| crystal | symmetry | system | theory | remark | result | observed |
|---|---|---|---|---|---|---|
| Cd3N2 | P63/mmc, hexagonal | - | GGA-PBEsol | - | isotropic shear modulus μ (Hill approximation) 27.76 GPa; Young's modulus (Voigt–Reuss–Hill average) 76.68 GPa; c11 149.5 GPa; c12 114.3 GPa; c13 71.70 GPa; c33 157.8 GPa | - |
| MgLu2GeO6 | R3, rhombohedral | - | HSE06 hybrid DFT | - | calculated lowest direct bandgap 6.101 eV | - |
| Cu3AsTe4 | I-42m | - | HSE06 hybrid DFT | - | density of states within about 0.2 eV of the Fermi energy 0.071 states/eV per atom | - |
| CuZn2GaTe4 | I-42m, tetragonal | - | PET-OMat-S (machine-learned potential) | - | κl,avg (300 K) 8.647 W/m·K; lattice thermal conductivity perpendicular to the c axis at room temperature 8.685 W/m·K; lattice thermal conductivity κL along c at room temperature 8.572 W/m·K; κl,avg (300 K, no isotope scattering) 8.843 W/m·K | - |
| Mg3IrAu2 | P4/mmm, tetragonal | - | RPA@r²SCAN | - | formation energy -0.49 eV/atom | - |
| ordered Ge0.75Si0.25 | R3m, rhombohedral | +1% biaxial strain in the (0001) plane | Tersoff (force field) | - | strain energy 2.580 meV per atom; direction-averaged in-plane stress σip (positive for tension) 1.858 GPa | - |
| VCrNi8 | P4/m, tetragonal | -2.4% biaxial strain in the (001) plane | HSE06 hybrid DFT | - | cell volume per atom 10.4 Å³ per atom | - |
| hexagonal Na3Sb | P63/mmc, hexagonal | - | GW (G0W0 from HSE06) | - | calculated energy band gap 1.41 eV | band gap 1.1 eV (hexagonal, n-type photocathode) |
| YRhCoP2 | I-4m2, tetragonal | on the lattice of CaRhCoP2 | GGA-PBEsol | - | density of states within about 0.2 eV of the Fermi energy 0.571 states/eV per atom; spin polarization near the Fermi level 14.01 %; maximum local spin moment 0.585 μB | - |
| CaPbCdO2I2 | Cm | - | r2SCAN meta-GGA | - | cell volume per atom 25.0 Å³ per atom | - |
| VTe2 | P-3m1 | - | MACE-MPA-0 (machine-learned potential) | doubtful: it includes the strain energy of another functional's geometry | formation energy -0.31 eV/atom | - |
| ordered Sn0.1Ge0.1Si0.8 | R3m, rhombohedral | - | BLYP | doubtful: it includes the strain energy of another functional's geometry | formation energy 0.11 eV/atom | - |
| Rb2InGaH4 | Amm2, orthorhombic | on the lattice of K2InGaH4 | GGA-PBEsol | doubtful: two programs disagree under PBEsol | average electronic part of the relative permittivity 5.979; n_avg (long-wavelength limit, mean over directions) 2.445 | - |
| Zr2VFe3 | R-3m, rhombohedral | at 16 GPa | MACE-MPA-0 (machine-learned potential) | - | lowest q = 0 optical phonon frequency ν_opt (minus sign if imaginary) 126.9 cm-1 | - |
| Lu2TeS | R3m | - | r²SCAN+D3(BJ)-ATM | - | formation energy -1.79 eV/atom | - |
| ZrP | Fm-3m, cubic | - | DFT-LDA | - | cell volume per atom 17.6 Å³ per atom | volume 18.30 Å³/atom (diffraction) |
| MgZn2CdTe4 | Pm | - | revPBE0 | - | cell volume per atom 32.3 Å³ per atom | - |
| MgTe | P42/mnm, tetragonal | - | DFT-LDA | - | cell volume per atom 34.3 Å³ per atom | MgTe (P63mc): volume 33.00 Å³/atom (diffraction) |
| LaCu4In | Cmmm, orthorhombic | - | PET-OMAD-S (machine-learned potential) | - | K0 92 GPa | - |
| K2PdH6 | Fm-3m, cubic | - | r²SCAN+D3(BJ)-ATM | - | static dielectric constant κ 5.3 | - |
| AgZnInS3 | Cm, monoclinic | - | GGA-PBEsol | - | Debye temperature ΘD from the average sound velocity 249.4 K | - |
| LaTiN2 | P4/mmm, tetragonal | - | DFT-LDA | - | formation energy -1.63 eV/atom | - |
| ZnS | R3m, rhombohedral | on the lattice of ZnSe | r2SCAN meta-GGA | without LO-TO splitting | ω_max(Γ) 284 cm-1 | unstrained ZnS (F-43m): highest zone-centre phonon 276.9 cm⁻¹ (inelastic neutron scattering at room temperature) |
| 3R-CuAlO2 | - | +1% uniaxial strain along [0001] | HSE06 hybrid DFT | - | calculated lowest direct bandgap 4.011 eV | - |
| Y2Co2RhSn | C2/m, monoclinic | - | GGA-PBEsol | - | density of states within about 0.2 eV of the Fermi energy 0.955 states/eV per atom; spin polarization near the Fermi level -31.62 %; isotropic shear modulus μ (Hill approximation) 45.86 GPa; Young's modulus (Voigt–Reuss–Hill average) 122.8 GPa; maximum local spin moment 0.392 μB; polycrystalline Poisson's ratio ν (Hill average) 0.338 | - |
| SrGeO3 | Pm-3m | at 10 GPa | TPSSh | - | cell volume per atom 10.5 Å³ per atom | SrGeO3 (C2/c) at ambient pressure: volume 15.91 Å³/atom (293 K, diffraction) |
| Sc3MnIn2 | P4/mmm | - | GGA-PBEsol | - | density of states within about 0.2 eV of the Fermi energy 0.813 states/eV per atom; spin polarization near the Fermi level -36.32 %; isotropic shear modulus μ (Hill approximation) 42.56 GPa; Young's modulus (Voigt–Reuss–Hill average) 109.4 GPa; c11 133.7 GPa; c12 62.00 GPa | - |
| LuHfZr2N | P4/mmm | - | MS2 | - | density of states within about 0.2 eV of the Fermi energy 0.936 states/eV per atom | - |
| AgPbIrH6 | P3m1, trigonal | - | DFT-LDA | doubtful: it includes the strain energy of another functional's geometry | formation energy -0.01 eV/atom | - |
| VAg2 | Cmcm, orthorhombic | - | r2SCAN meta-GGA | not the ground state; doubtful | formation energy 0.32 eV/atom | - |
| PtCoNi2Si2 | P4mm, tetragonal | - | r2SCAN meta-GGA | doubtful: a missing or small moment may come from starting with too little spin, or none | density of states within about 0.2 eV of the Fermi energy 0.542 states/eV per atom | - |
| Lu2AlSi2 | Immm, orthorhombic | - | r2SCAN meta-GGA | - | formation energy -0.74 eV/atom | - |